Computed values

Task: estimate the GGA-PBEsol result for cubic AlCuNiNb (space group F-43m).
Answer: stiffness matrix element C44 89.24 GPa, νH 0.365, vL (polycrystal) 5.846 km s⁻¹, transverse elastic wave velocity in the polycrystal 2.698 km s⁻¹ and Debye temperature ΘD from the average sound velocity 381.3 K

Task: estimate the r²SCAN result for hexagonal Al2GaC (space group P63/mmc).
Answer: electronic DOS in a window of about ±0.2 eV centered on the Fermi energy 0.168 states/eV per atom

Task: estimate the HSE result for hexagonal Mo3Ni2O8 (space group P63mc) (remark: doubtful: a label or description may not fit the structure that was computed).
Answer: highest spin moment of any atom 1.723 Bohr magnetons
Experiment gives Mo3Ni2O8 (P63mc) an ordered moment of 1.47 μB (hexagonal, polar honeycomb M2Mo3O8 type, single crystal, for Ni, 2 K, single-crystal neutron diffraction).

Q: What does r²SCAN give for the (100) tetragonal AlW surface (space group P4/nmm) (film 13.0 angstroms in thickness)?
A: The calculated band-gap energy is 0.00 eV.

Q: What does r²SCAN give for the (110) cubic AlCo2Mo surface (space group Fm-3m) (film 10.3 angstroms in thickness)?
A: The electronic DOS in a window of about ±0.2 eV centered on the Fermi energy is 0.694 states/eV per atom, the spin polarisation of the electronic states near the Fermi level is 35.96 % and the highest spin moment of any atom is 1.322 Bohr magnetons.

Q: What does r²SCAN0 give for monoclinic ordered Zr0.5Ti0.5Ge2O6 (space group C2)?
A: The calculated width of the largest electronic gap close to EF is 6.493 eV and the calculated HOMO-LUMO gap is 6.493 eV.

Q: What does r²SCAN give for rhombohedral GaZr2N (space group R-3m)?
A: The stiffness matrix element C33 is 237.4 GPa, the stiffness matrix element C44 is 90.85 GPa, the νH is 0.267, the vL (polycrystal) is 6.194 km s⁻¹, the transverse elastic wave velocity in the polycrystal is 3.491 km s⁻¹ and the Debye temperature ΘD from the average sound velocity is 458.3 K.

Q: What does BEEF-vdW give for the (001) orthorhombic ZnAg6Au5 surface (space group Immm) (film 12.0 angstroms in thickness)?
A: The electronic DOS in a window of about ±0.2 eV centered on the Fermi energy is 0.268 states/eV per atom.

Task: estimate the PET-OMat-S (machine-learned potential) result for the (010) surface of HgZn2Se3 (space group Cc) (12.3 Å film).
Answer: γ_surf 0.21 J/m²

Q: What does r²SCAN give for a neutral V vacancy in LiVF4 (space group Cmmm) (24-atom cell, from the pure elements) (remark: doubtful: it includes the strain energy of another functional's geometry)?
A: The formation energy is 8.13 eV.

Task: estimate the HSE result for the (0001) rhombohedral Ni3PtCo2 surface (space group R-3m) (film 12.4 angstroms in thickness) (remark: doubtful: the cells may be in different spin or electronic states, so their differences needn't come from the stated change).
Answer: spin polarisation of the electronic states near the Fermi level -21.48 % and highest spin moment of any atom 2.216 Bohr magnetons

Task: estimate the GGA-PBEsol result for a substitutional Pd impurity at the Ni site (Pd_Ni) (next to 4 Fe, 4 Mn and 4 Ni) in tetragonal Ni3Fe3Mn2 (space group P4mm) (1/12 substitution) (remark: doubtful).
Answer: substitution energy E_sub 0.27 eV

Task: estimate the HSE12+SOC result for the (010) monoclinic SnPb3SSe3 surface (space group Cm) (film 8.5 angstroms in thickness).
Answer: calculated Eg (direct) 1.612 eV

Q: What does r²SCAN give for neutral Ca on the In site (Ca_In) (5-fold site) in tetragonal ordered CaZn2In1.5Ga0.5 (space group P-4m2) (supercell of 30 atoms) (remark: doubtful: a reported test of magnetic order or of stability may not show what is said of it)?
A: The average outward breathing displacement of the defect's nearest neighbours is 0.313 Å and the largest atomic shift in the host crystal is 1.741 Å.

Q: What does optB88-vdW give for Ba2OFAt (space group C2/m)?
A: The calculated width of the largest electronic gap close to EF is 2.973 eV and the calculated HOMO-LUMO gap is 2.973 eV.

Task: estimate the HSE result for the (110) monoclinic SnInI3 surface (space group C2/m) (film 8.6 angstroms in thickness).
Answer: VBM depth below vacuum 5.99 eV

Task: estimate the GGA-PBEsol result for the (101) surface of BaMn2Bi2 (space group I4/mmm) (4.3 Å film) (remark: not the ground state).
Answer: magnetization M 1.57 μ_B/atom

Task: estimate the PBEsol+D3(BJ) result for monoclinic AlCa2GeAs (space group P21/m) (remark: doubtful: it includes the strain energy of another functional's geometry).
Answer: formation energy per atom -0.78 eV atom⁻¹

Q: What does vdW-DF-C09 give for Pb substituting for In (6-fold site) in Ba2In2O5 (space group Ima2) (1 in 8) (remark: doubtful: it includes the strain energy of another functional's geometry)?
A: The substitution energy E_sub is 1.99 eV.

Task: estimate the GGA-PBEsol result for a neutral Pb-site vacancy (V_Pb) (site 2 of 3) in monoclinic ordered PbS0.2Te0.8 (space group C2/m) (supercell size: 30 atoms, reference: pure elements).
Answer: formation energy 2.04 eV

Q: What does HSE give for a substitutional Ag impurity at the Zn site (Ag_Zn) (site 1 of 2) in hexagonal Zn3La4Si5 (space group P-6m2) (1/9 substitution)?
A: The electronic DOS in a window of about ±0.4 eV centered on the Fermi energy is 0.374 states/eV per atom.

Q: What does PBEsol+DMFT give for a substitutional Ru impurity at the Bi site (Ru_Bi) in trigonal Bi2SrO6 (space group P-31m) (25% Ru doping)?
A: The largest persistent d-electron local moment in the paramagnet is 2.253 Bohr magnetons and the largest unscreened (instantaneous) d-shell local moment is 2.607 Bohr magnetons.

Q: What does rVV10 give for triclinic ordered BTe0.5Se0.5S (space group P-1) (remark: doubtful: the cell and its end members may not have kept one structure)?
A: The mixing enthalpy with respect to P-1 BSeS and P-1 BTeS is 2.360 meV atom⁻¹.

Task: estimate the vdW-DF2 result for RhPt2Ge4 (space group C2/m) (remark: doubtful: it includes the strain energy of another functional's geometry).
Answer: formation energy per atom -0.17 eV atom⁻¹